Computed values

## monoclinic O49W18 (P2/m, monoclinic)
PBE+U results
average volume per atom: 13.8 Å³ per atom
experiment: volume = 13.16 Å³/atom (diffraction)

## orthorhombic FeHoO3
PBE0 results
remark: 4f levels left out
computed bandgap energy: 4.41 eV
experiment: optical gap = 2.07 eV (taking the gap as direct, at room temperature, from a Tauc plot of absorbance, on a polycrystal)

## delafossite CuInO2
vdW-DF2 results
computed bandgap energy: 0.13 eV

## euclase (AlBeHO5Si)
r2SCAN results
average volume per atom: 8.7 Å³ per atom
experiment: volume = 8.67 Å³/atom (diffraction)

## Al2Mg3O12Si3 garnet
PBE0 results
rigidity modulus μ of the isotropic aggregate: 90.7 GPa
orientation-averaged Young's modulus: 231 GPa
Poisson coefficient ν in the isotropic approximation: 0.277
C11: 296 GPa
C12: 111 GPa
C13: 111 GPa
experiment: shear modulus = 90 GPa (garnet, 298 K), Poisson's ratio = 0.28 (pyrope garnet), C11 = 296.2 GPa (garnet, Brillouin scattering), C12 = 111.1 GPa (pyrope, garnet, single crystal, 298 K)

## PrH2 (Fm-3m)
r2SCAN0 results
lattice parameter a: 5.552 Å
experiment: a = 5.51 Å (fluorite, 298 K)

## orthorhombic AsS4Tl3 (Pnma, orthorhombic)
HSE06 results
computed bandgap energy: 2.67 eV
experiment: band gap = 1.8 eV

## beta-Ga2Se3
optB86b-vdW results
lattice parameter a: 6.717 Å
cell parameter along the b axis: 11.740 Å
c-axis length: 6.703 Å
lattice angle β: 108.85 deg
experiment: a = 6.661, b = 11.652, c = 6.649 Å (X-ray powder diffraction, on the paper's own axes)

## hexagonal Fe2O9Se3 (P63/m, hexagonal)
vdW-DF2 results
E_form: -1.05 eV atom⁻¹
experiment: Fe2O9Se3 (phase not stated): formation enthalpy = -1706.2 kJ/mol, or -1.2631 eV/atom (298 K)

## orthorhombic CsLu7Se11 (Cmce, orthorhombic), based on the r²SCAN-rVV10 crystal structure
TASK results
computed lowest direct bandgap: 2.70 eV

## trigonal Bi4GeTe7 (P-3m1, trigonal)
r2SCAN0 results
computed bandgap energy: 1.88 eV
experiment: band gap = 0.22 eV (0 K)

## rutile O2Sn (P42/mnm, tetragonal)
PBEsol, harmonic, on the crystal relaxed again in that results
remark: without LO-TO splitting
top zone-centre optical mode: 733 cm-1
experiment: highest zone-centre phonon = 779.5 cm⁻¹ (rutile, powder, 80 K, Raman spectroscopy)

## B33 PdZr
revTPSS results
average volume per atom: 18.5 Å³ per atom

## cubic NiO (Fm-3m, cubic)
r2SCAN+D3 results
remark: D3 may have made this false
zone-center transverse-optic mode frequency ω_TO: 391 cm-1
experiment: zone-centre TO phonon = 401 cm⁻¹ (NaCl type)

## orthorhombic C3Cr7
rev-vdW-DF2 results
average volume per atom: 9.3 Å³ per atom
experiment: volume = 9.63 Å³/atom (diffraction)

## marcasite-type P2Ru (Pnnm, orthorhombic)
r2SCAN results
average volume per atom: 14.6 Å³ per atom
experiment: volume = 14.42 Å³/atom (diffraction)